1. NiAuSn$_{8}$ intermetallic in C222, orthorhombic, under biaxial strain of +1% in the (001) plane: r2SCAN (remark: doubtful) E$_{strain}$ 2.035 meV/atom
2. Al2SiO5 in Cmcm: PBE formation energy from the elements -2.81 eV atom⁻¹; vs experimental value: Al2SiO5 (sillimanite, Pnma): formation enthalpy -2587.8 kJ/mol (298 K)
3. SnGeSi in Imm2, orthorhombic: r2SCAN V/N 25.4 A^3/atom
4. cubic CsO$_{4}$Cl in F$\bar{4}$3m, cubic, under biaxial strain of +2.4% in the (001) plane: PW91 calculated E$_{g}$ (direct) 5.102 eV
5. Sc4Al3N7 in R-3m, -3% biaxial strain in the (0001) plane: r2SCAN V/N 9.6 A^3/atom
6. SiGe3O8 in Immm: RPBE V/N 9.6 A^3/atom
7. lithium magnesium gallium oxide (LiMg$_{6}$GaO$_{8}$) in P4/mmm, tetragonal: vdW-DF-cx harmonic mean of the directional hole effective masses 1.415 mₑ
8. Janus PtSSe in P3m1, +2.4% biaxial strain in the (0001) plane, other dimensions held: PBE (remark: doubtful) average DOS within approximately ±0.2 eV of the Fermi level 0.157 states/eV per atom
9. Cd$_{3}$Hg$_{3}$SeTe$_{5}$ in P3m1, trigonal, constrained to the Hg$_{3}$Zn$_{3}$SeTe$_{5}$ lattice: HSE06 calculated VBM–CBM gap 0.71 eV
10. zinc copper oxide (ZnCu$_{3}$O$_{4}$) in I4mm, tetragonal: PBE+D3(BJ) V/N 11.8 A^3/atom
11. MnTlOF3 in P21: PBE+U calculated band gap on the k-point mesh, which may exceed the true gap (0 if below 0.1 eV) 0.00 eV
12. alpha-cristobalite-like CO2 in P41212: r2SCAN bulk modulus 145 GPa; vs experimental value: CO2 (I, Pa-3): bulk modulus 6 GPa (high-pressure phase, zero-pressure value)
13. cesium gold sulfide (Cs$_{4}$Au$_{6}$S$_{5}$) in P31m, trigonal, +0.5% [0001] uniaxial strain: PBEsol V/N 32.3 A^3/atom; vs experimental value: unstrained Cs4Au6S5 (P31m): volume 32.04 Å³/atom (diffraction)
14. Mo3RuPt2Si3 in P3m1: PET-OMat-S (machine-learned potential) V/N 16.9 A^3/atom
15. ordered Sn$_{0.25}$Ge$_{0.125}$Si$_{0.625}$ in Cmm2, orthorhombic: HSE06 calculated VBM–CBM gap 0.70 eV
16. MoSeTe, sheet: optB88-vdW lowest optical-branch frequency at the BZ center (negative for an imaginary mode) 130.8 1/cm